Ni3Mn3SbP2 (P-6), lattice fixed to that of Mn3Ni3AsP2 by DFT (PBE) => net moment 0.74 μB/atom
Fe5B2Si (I4/mcm), lattice fixed to that of Mo5B2Si by DFT (PBEsol) => net moment 1.35 μB/atom; vs experimental value: unstrained Fe5B2Si (tetragonal Cr5B3 type, I4/mcm): saturation moment per atom = 1.133 μB (ceramic, 5 K, SQUID magnetometry)
FeNi3 (Pmmn), shear strain of +4.5% between the [100] and [001] directions by DFT (PBE) => net moment 1.13 μB/atom; vs experimental value: unstrained FeNi3 (Cu3Au type, Pm-3m): saturation moment per atom = 1.2 μB (ordered, approximate)
Co6MoW (P-6m2), +2% strain applied along the [0001] axis by MS2 => net moment 0.53 μB/atom